DFT results

KCu<sub>4</sub>AsS<sub>4</sub> (P2<sub>1</sub>) by BEEF-vdW -> lattice parameter a 6.664 Å, lattice parameter b 6.525 Å, lattice parameter c 9.822 Å, lattice parameter β 103.89 deg
CsSbSe2 (P21/c), on the r2SCAN+rVV10 structure by G0W0 from PBE -> calculated band-gap energy 2.18 eV
Ti<sub>2</sub>InC MAX phase by AM05 (remark: without LO-TO splitting) -> highest-frequency Γ mode without LO–TO splitting 653 cm^-1
monoclinic strontium chromate(VI), using the r²SCAN-relaxed structure by B3LYP -> calculated band-gap energy 4.59 eV [measured: band gap 2.45 eV (monazite-type, optical absorption)]